With PBE+U, we obtain for V4Cu3AuO12 (R-3) a largest spin moment on one atom of 1.070 μB.
Calculations on Ni6Ca2P5 (I4/mmm) with r2SCAN yield a volume of 13.5 Å³ per atom.
With r2SCAN, we obtain for WMoO6 (Imma) (at 4.5 GPa) (remark: doubtful: two programs disagree under PBEsol) a shortest distance from Mo to its first shell of neighbours of 1.722 Å.
With LDA, we obtain for CaTe3 (P4/mmm) a calculated band gap of 0.00 eV.
When unstrained Cu2O (Pn-3m) is measured, the volume is 12.97 Å³/atom (diffraction). Calculations on cuprite Cu2O (-1.5% axial strain in the [111] direction) with PBEsol yield a volume of 12.6 Å³ per atom.
Calculations on AlCuRu (I4mm) with PBE yield a lattice constant a of 3.021 Å, a lattice constant c of 8.747 Å, a density of 7.968 g/cm³ and a mean distance to the nearest neighbour of 2.560 Å.
Calculations on InAg (P-3m1) ((0001) biaxial strain, ε = +2%) with r2SCAN yield a lattice constant a of 3.268 Å, a lattice constant c of 9.325 Å, a density of 8.575 g/cm³, a mean distance to the nearest neighbour of 2.895 Å, a shortest distance from Ag to its first shell of neighbours of 2.836 Å and a longest distance from Ag to its first shell of neighbours of 3.268 Å.
With LDA, we obtain for SnCo (Pm-3m) a bulk modulus of 163 GPa.
Calculations on KRbMn2F6 (Fm-3m) (+1.5% biaxial strain in the (001) plane) with PBE yield a density of 3.635 g/cm³, a mean distance to the nearest neighbour of 2.319 Å, a shortest distance from F to its first shell of neighbours of 2.114 Å, a longest distance from F to its first shell of neighbours of 2.170 Å and a strain normal to the (001) plane of -1.106 %.
With PBE, we obtain for Ta2ScLuO8 (Cm) (-2% axial strain in the [100] direction) a volume of 14.5 Å³ per atom.
In the lab, GeSe (orthorhombic, Pnma) shows a band gap of 1.14 eV (single crystal). Calculations on rhombohedral GeSe with PBE yield a calculated band gap of 0.49 eV.
With PBEsol, we obtain for Li3N-type Na3N (under +1.12% shear between [0001] and [1-100]) (remark: doubtful) a density of states within about 0.2 eV of the Fermi level of 0.102 states/eV per atom.
Calculations on TaHfVC3 (P-3m1) with PET-OMat-S (machine-learned potential) yield a volume of 10.9 Å³ per atom.
With AM05, we obtain for ZrHf2GeO8 (Pmm2) a calculated smallest direct gap of 1.078 eV.
Calculations on CoRuAl2 (P4/mmm) with PET-OMat-S (machine-learned potential) yield an elastic constant C44 of 120.9 GPa.
With r2SCAN+rVV10, we obtain for WMoSSe3 (P3m1) a hole mass (harmonic mean over directions) of 0.856 m_e.